| Formula | Space group | Functional | Volume [Å³ per atom] | experimental value |
|---|---|---|---|---|
| gallium(III) sulfide | Imm2, #44 | DFT-HSE06 | 22 | Ga2S3 (Cc): volume 21.34 Å³/atom (294 K, diffraction) |